1. BN in Fmm2, (010) biaxial strain, ε = +2.4%: rev-vdW-DF2 lattice parameter a 2.573 Å, unit cell dimension b 6.568 Å, c-axis lattice parameter 4.449 Å, calculated density 2.193 g cm⁻³, mean nearest-neighbor separation 1.484 Å, shortest N–neighbor distance in the first coordination shell 1.484 Å [measured: unstrained BN (cubic (borazon), F-43m): density = 3.45 g/cm³ (single crystal)]
2. ZrCl4 in P2/c: LDA calculated energy gap 3.43 eV
3. GeSi6 in R3m: LDA hole conductivity effective mass (directional harmonic mean) 0.203 mₑ
4. ordered ZrMoSe₁.₅Te₂.₅ in P3m1: PBE (remark: doubtful: it includes the strain energy of another functional's geometry) ΔH_f -0.62 eV atom⁻¹
5. Ba₂LaNbS₆ in C2/m, (001) biaxial strain, ε = +0.8%: PET-OMAD-S (machine-learned potential) volume 26.4 Å³ per atom
6. Ru3HgC in Pm-3m: LDA (VWN) N(E) within ~0.2 eV of E_F 1.355 states/eV per atom, maximum site-projected spin moment 0.000 μ_B
7. In₂Ga₃AlN₆ in Cm: MACE-MPA-0 (machine-learned potential) volume 12.8 Å³ per atom
8. ScCd₂ in I4₁/amd, with the lattice vectors of ScZn₂: PBE N(E) within ~0.4 eV of E_F 0.688 states/eV per atom
9. AuCu9In2 in P3m1: optB88-vdW (remark: doubtful: it includes the strain energy of another functional's geometry) ΔH_f 0.19 eV atom⁻¹
10. GeSb in Fm-3m, (001) biaxial strain, ε = +1%: RPBE+SOC (remark: doubtful: it includes the strain energy of another functional's geometry) elastic strain energy -1.949 meV/atom
11. SnSi₅ in P3m1: r2SCAN (remark: doubtful: the gap is so narrow that the bands may be inverted) electron band mass 0.28 mₑ
12. Sc3GaO6 in R3, +3.6% uniaxial strain along [1-100]: LDA (remark: doubtful) hole conductivity effective mass (directional harmonic mean) 1.259 mₑ
13. spinel Zn₂SiO₄: PBEsol volume 9.7 Å³ per atom [measured: Zn2SiO4 (R-3): volume = 12.42 Å³/atom (diffraction)]
14. ordered Na₀.₅Li₀.₅MgF₃ in Amm2, at a pressure of 5 GPa: HSE06@PBE calculated lowest direct bandgap 9.851 eV
15. Ge3Si in P3m1, +0.75% biaxial strain in the (0001) plane: r2SCAN frequency of the lowest Γ-point optical mode (negative values denote imaginary frequencies) 53.71 1/cm
16. ordered Hf₀.₇₅Zr₀.₂₅ in Pmm2: PBE N(E) within ~0.2 eV of E_F 0.816 states/eV per atom, average Fermi velocity 3.312 10⁵ m/s
17. galena (PbS) in Fm-3m: PBEsol (remark: without LO-TO splitting) highest Γ-point phonon frequency 75 1/cm [measured: highest zone-centre phonon = 65.04 cm⁻¹ (300 K, zone-centre TO phonon)]
18. Pb₃STe₂ in P-3m1: PET-OMAD-S (machine-learned potential) volume 30.7 Å³ per atom
19. 4H-SiC in P6₃mc, (0001) biaxial strain, ε = +1.5%: PBE elastic strain energy 8.193 meV/atom, direction-averaged in-plane stress σ_ip (positive for tension) 8.172 GPa
20. body-centered cubic Nb: SCAN N(E) within ~0.2 eV of E_F 1.484 states/eV per atom, average Fermi velocity 5.713 10⁵ m/s
21. ZnGeN2 in R-3m: PBEsol Debye temperature (elastic) 585.6 K
22. Li12Au4SO11 in Amm2: HSE06 calculated lowest direct bandgap 3.021 eV
23. ScCd3 in Fm-3m, at 3 GPa: LDA calculated energy gap 0.00 eV
24. Sn₃HfTi₂O₉ in P4mm: PBEsol calculated energy gap 0.92 eV
25. ordered Mg₀.₃₇₅Cd₀.₅Hg₀.₁₂₅S in Pm: MACE-MPA-0 (machine-learned potential) frequency of the lowest Γ-point optical mode (negative values denote imaginary frequencies) 25.03 1/cm
26. Co₆PtNi in P-6m2, [11-20] axis strained by +2%, remaining dimensions unchanged: PBEsol mean nearest-neighbor separation 2.455 Å, shortest Ni–neighbor distance in the first coordination shell 2.496 Å, longest Ni–neighbour distance in the first coordination sphere 2.566 Å
27. B1 InN, +0.8% uniaxial deformation along [001]: MACE-MPA-0 (machine-learned potential) elastic strain energy 0.505 meV/atom, uniaxial stress (+ tensile, − compressive) 1.542 GPa
28. rock-salt TiN in Fm-3m, +1.5% uniaxial deformation along [111]: rev-vdW-DF2 calculated energy gap 0.00 eV [measured: unstrained TiN (rock-salt (B1), Fm-3m): band gap = 0 eV (a metal, no gap)]
29. GaScAl₂O₆ in R3, (0001) biaxial strain, ε = -2.25%: LDA electron band mass 0.47 mₑ
30. PdFe in P4/mmm, with the lattice vectors of NiFe: CHGNet 0.3.0 (machine-learned potential) shear modulus (VRH average) 83.54 GPa, Young's modulus (Voigt–Reuss–Hill average) 237.0 GPa, elastic stiffness c11 795.2 GPa, elastic stiffness c12 292.1 GPa, elastic stiffness c13 423.8 GPa, elastic stiffness c33 533.5 GPa
31. ordered Ga₀.₅Al₀.₅As₀.₅Sb₀.₅ in P3m1, -1.6% uniaxial deformation along [0001]: PBE calculated energy gap 0.17 eV
32. SnSb₂Te₄ in R-3m: LDA volume 31.4 Å³ per atom [measured: volume = 31.94 Å³/atom (diffraction)]